First-principles data

BaSrHf2O6 in No. 123, P4/mmm ordered phase, 67% dissimilar pairs / DFT (PBEsol) / calculated band gap Eg 3.6 eV
rock-salt NaF in No. 225, at p = 2 GPa / HSEsol / calculated band gap Eg 8.8 eV [measured: NaF (Fm-3m) at ambient pressure: band gap = 11.5 eV]
Sr2PbSnO6 in Fm-3m / HSE06 hybrid DFT / calculated band gap Eg 1.3 eV
GeWO5 in No. 51, +1.5% [100] uniaxial strain, lateral dimensions fixed / DFT (PBE) / calculated band gap Eg 0.0 eV
Pt3Ta2Se8 in Pbam, -2% biaxial strain in the (001) plane / PBE0@PBE / calculated band gap Eg 1.9 eV
ZnTe in No. 194, using the MnTe cell parameters / HSE06 hybrid DFT / calculated band gap Eg 0.0 eV [measured: unstrained ZnTe (phase not stated): band gap = 2.25 eV (direct, mainly room-temperature values)]
SrCaSn2O6 in No. 44 / HSE06 hybrid DFT / calculated band gap Eg 3.7 eV
Ga3AlP4 in Cm, -1% biaxial strain in the (010) plane / HSE06@PBE / calculated band gap Eg 2.1 eV
Sb2O5 in No. 14, +1.6% equibiaxial strain in (100) / HSE06 hybrid DFT / calculated band gap Eg 1.7 eV [measured: Sb2O5 (phase not stated): band gap = 3.0 eV (anodic passive film on the metal)]
TaWCo6 in No. 123, (001) in-plane biaxial strain of -3.6%, no out-of-plane cell relaxation / DFT (PBE) / calculated band gap Eg 0.0 eV
beta-tridymite SiO2 in No. 194 / HSE06@PBE / calculated band gap Eg 7.2 eV [measured: SiO2 (phase not stated): band gap = 9.0 eV (indirect)]
MnFe4Co3 in No. 35 / DFT (PBE) / calculated band gap Eg 0.0 eV